Calculated properties

Q: What does vdW-DF-cx give for a two-dimensional structure of HfTe2 (space group P-3m1, no. 164) (2 layers)?
A: The DOS within ~0.2 eV of E_F is 0.277 states/eV per atom.

Task: estimate the PBEsol result for VNbO4 (space group I-4m2, no. 119).
Answer: lattice parameter along the a axis 3.857 angstrom, c-axis length 9.641 angstrom, calculated density 4.812 g/cm³, avg. NN distance r_NN 1.969 angstrom and shortest interatomic contact 1.967 angstrom

Task: estimate the PBE+D3(BJ)+U result for a (11-20) slab of LuCuNI (space group P3m1, no. 156) (3.7 Å film) (remark: doubtful: it includes the strain energy of another functional's geometry).
Answer: surface energy 0.82 J m⁻²

Task: estimate the r2SCAN result for the (11-20) surface of GaAl4P4As (space group R3m) (7.8 Å film).
Answer: theoretical min. direct gap 1.821 eV

Q: What does MACE-MPA-0 (machine-learned potential) give for a V_H[0] center (next to 2 Cs and 4 Rb) in ordered Cs0.25Rb0.75H (space group Pm-3m, no. 221) (32-atom cell, from the pure elements)?
A: The energy of formation is 0.64 eV.

Q: What does PBEsol give for a (100) slab of wurtzite-derived beta-CuGaO2 (10.7 Å film)?
A: The E_vac − E_CBM is 4.80 eV.

Q: What does revPBE give for TiRhCoAl (space group P4mm, no. 99) (remark: doubtful: it includes the strain energy of another functional's geometry)?
A: The enthalpy of formation is -0.70 eV per atom.

Q: What does PBE give for the (110) surface of ScInN2 (space group P4/mmm) (9.1 Å film)?
A: The ionization potential (IP) is 3.78 eV.

Task: estimate the r2SCAN result for a (11-20) slab of CrNiTe2 (space group P-3m1, no. 164) (4.0 Å film) (remark: doubtful).
Answer: DOS within ~0.2 eV of E_F 0.374 states/eV per atom, spin polarisation near the Fermi level 86.65 % and maximum atom-resolved spin moment 3.360 μ_B

Task: estimate the PBEsol result for Bi substituting for Si in diamond cubic Si (space group Fd-3m) (1 in 54).
Answer: substitutional energy 1.51 eV

Q: What does rSCAN give for a (001) slab of cubic SnTe (6.3 Å film) (remark: doubtful: it includes the strain energy of another functional's geometry)?
A: The surface energy is 0.14 J m⁻².

Q: What does PBE+D3(BJ) give for a (100) slab of ordered GaP0.5As0.5 (space group Pmn21, no. 31) (4.0 Å film)?
A: The ionization potential (IP) is 5.51 eV.

Q: What does LDA give for a neutral Si-on-W antisite in W2MoSi6 (space group Fmmm) (27-atom cell)?
A: The DOS within ~0.4 eV of E_F is 0.239 states/eV per atom.

Measurements on RuSb2 (Pnnm) find a volume of 21.05 Å³/atom (diffraction).
Task: estimate the r2SCAN result for marcasite-type RuSb2 (space group Pnnm, no. 58).
Answer: average volume per atom 21.5 A^3/atom

Task: estimate the PBE+D3(BJ) result for In2Ga2Se3Te (space group P1, no. 1) (under +1% of biaxial strain in the (100) plane (on the ordered crystal's own axes)).
Answer: lattice parameter along the a axis 4.029 angstrom, b-axis length 6.995 angstrom and c-axis length 8.433 angstrom

Q: What does PBE give for a (110) slab of PbSnS2 (space group Pmc21, no. 26) (11.9 Å film)?
A: The ionization potential (IP) is 4.41 eV.

Measurements on InGaO3 (C2/m) find a band gap of 3.3 eV (β-Ga2O3 type, approximate).
Q: What does HSE06@PBE give for monoclinic InGaO3?
A: The theoretical bandgap energy is 3.08 eV.

In the lab, LuPd3 (Pm-3m) shows a = 4.029 Å (diffraction).
Task: estimate the r2SCAN result for L12 LuPd3.
Answer: lattice parameter along the a axis 4.056 angstrom

Q: What does PBE+D3(BJ) give for PbCdTe2 (space group R3m, no. 160)?
A: The lattice parameter along the a axis is 4.542 angstrom and the c-axis length is 24.96 angstrom.

Q: What does PBEsol give for CaPbHf2O6 (space group Pmm2, no. 25)?
A: The average volume per atom is 14.0 A^3/atom.

Experiment gives bulk AlN (wurtzite, P63mc) a band gap of 6.2 eV (300 K, direct).
Q: What does HSE06@PBE give for the (10-10) surface of wurtzite AlN (space group P63mc) (8.1 Å film)?
A: The theoretical min. direct gap is 3.916 eV.

Task: estimate the optB88-vdW result for a (001) slab of anatase-type ZrO2 (13.3 Å film).
Answer: ionization potential (IP) 5.90 eV

When CdTe (F-43m) is measured, the electron affinity is 4.28 eV (p-type).
Task: estimate the HSE06@PBE result for a (10-10) slab of hexagonal CdTe (7.9 Å film).
Answer: E_vac − E_CBM 3.59 eV

Q: What does r2SCAN give for a Ga_Si center (site 2 of 4) in Si6C5Ge (space group Pmm2, no. 25) (8.33% Ga)?
A: The DOS within ~0.4 eV of E_F is 0.030 states/eV per atom.

Q: What does PBEsol give for Ni4AgCuSnSb (space group I-4m2, no. 119) (remark: doubtful: the cell and its end members may not have kept one structure)?
A: The mixing enthalpy with respect to P4/mmm Ni4AgCuSn2 and P4/mmm Ni4AgCuSb2 is -7.233 meV/atom.

Q: What does r2SCAN give for a (11-20) slab of HgCd2ZnO4 (space group P3m1, no. 156) (6.9 Å film) (remark: doubtful: it includes the strain energy of another functional's geometry)?
A: The surface energy is 0.62 J m⁻².

Task: estimate the PBE result for the (010) surface of TaWMo (space group Fmm2) (9.2 Å film).
Answer: avg. NN distance r_NN 2.732 angstrom, vertical distance between the film's topmost and bottommost nuclei 6.975 angstrom and shortest interatomic contact 2.701 angstrom

Q: What does PBEsol give for BiCrO3 (space group R32, no. 155)?
A: The enthalpy of formation is -1.43 eV per atom.

Task: estimate the r2SCAN result for ordered PbTe0.75Se0.25 (space group Pmmm, no. 47).
Answer: enthalpy of formation -0.54 eV per atom

In experiments on TiO2 (rutile, P42/mnm), the mean surface energy is 2.2 J/m² (surface enthalpy).
Q: What does PBE give for the (001) surface of TiO2(B) (space group C2/m) (19.0 Å film)?
A: The surface energy is 0.39 J m⁻².

Q: What does PBE+D3 give for a V_Zn[0] center (site 3 of 5) in Mg2Zn5O7 (space group R3m, no. 160) (42-atom cell, from the pure elements) (remark: doubtful: it includes the strain energy of another functional's geometry)?
A: The energy of formation is 5.59 eV.

Task: estimate the HSE06 result for a two-dimensional structure of ordered W0.5Mo0.5S2 (space group Pmma, no. 51) (3 layers).
Answer: E_vac − E_CBM 4.05 eV